GGA-PBEsol run on HfSe2 (P21/c), (001) surface, 12.9 Å film finished: mean NN distance = 2.578 Å, slab thickness between the outermost nuclei = 12.31 Å, shortest interatomic contact = 2.452 Å
GGA-PBEsol run on orthorhombic TiSi (titanium monosilicide) (Cmmm, no. 65), Bi(Si) center, 1 in 16 finished: density of electronic states g(E) within roughly 0.4 eV on either side of the Fermi level = 0.641 states/eV per atom
PW91 run on monoclinic HfVO4(010) (Pc, no. 7), 4.9 Å film finished: electron affinity (EA) = 4.90 eV
TPSS run on zincblende beryllium selenide (F-43m, no. 216), Te(Se) center, 1 in 27 (remark: doubtful: it includes the strain energy of another functional's geometry) finished: substitutional energy = 1.27 eV
PET-OMAD-S (machine-learned potential) run on tetragonal Hg2TeSe (P-4m2, no. 115) finished: incompressibility = 45 GPa
GGA-PBEsol run on Os4Cd3Si3 (C2/m), neutral Cd vacancy (next to 4 Cd and 8 Os), 30-atom cell finished: density of electronic states g(E) within roughly 0.4 eV on either side of the Fermi level = 0.656 states/eV per atom
GGA-PBEsol run on cubic ThB6 (thorium hexaboride) (Pm-3m, no. 221), (311) face, 3.7 Å film finished: density of electronic states g(E) within roughly 0.2 eV on either side of the Fermi level = 0.435 states/eV per atom
GGA-PBE run on Ni2Cu3 (C2/m) finished: shortest interatomic contact = 2.510 Å
GGA-PBE run on tetragonal PtNiSi (I-4m2, no. 119), Si(Ni) (q = 0) center, 24-atom cell finished: density of electronic states g(E) within roughly 0.4 eV on either side of the Fermi level = 0.502 states/eV per atom
PBE+D3(BJ) run on hexagonal Ga2TeSe (P-6m2, no. 187), Ga(Te) (q = 0) center, 32-atom cell finished: average outward movement of the atoms coordinating the defect site = 0.059 Å, largest displacement of a host atom = 0.100 Å
PET-MAD-S 1.6 (machine-learned potential) run on monoclinic In2AlPAs2 (Cm, no. 8) finished: incompressibility = 63 GPa
GGA-PBE run on tetragonal Li2MnCoAs2(001) (P-4m2, no. 115), 6.2 Å film (remark: doubtful) finished: theoretical E_gap = 0.00 eV
GGA-PBEsol run on rhombohedral GaAlN2(11-20) (R3m, no. 160), 4.7 Å film finished: γ_surf = 2.27 J/m²
GGA-PBE run on Zn4CdS3Se2 (Cm) finished: density = 4.625 g/cm3, mean NN distance = 2.401 Å, cell parameter a = 13.26 Å, unit-cell parameter b = 3.989 Å, c = 9.765 Å, ∠(a, c) of the conventional cell = 119.2 °
LDA run on alpha-germanium selenide (Pnma, no. 62), freestanding sheet, 3 layers finished: valence band maximum below the vacuum level = 4.45 eV [experimental value: GeSe (orthorhombic layered, Pnma): ionisation energy = 5.48 eV (XPS)]
GGA-PBEsol run on hexagonal AlVC2(11-20) (P63mc, no. 186), 8.2 Å film finished: mean NN distance = 1.878 Å, slab thickness between the outermost nuclei = 6.761 Å, shortest interatomic contact = 1.804 Å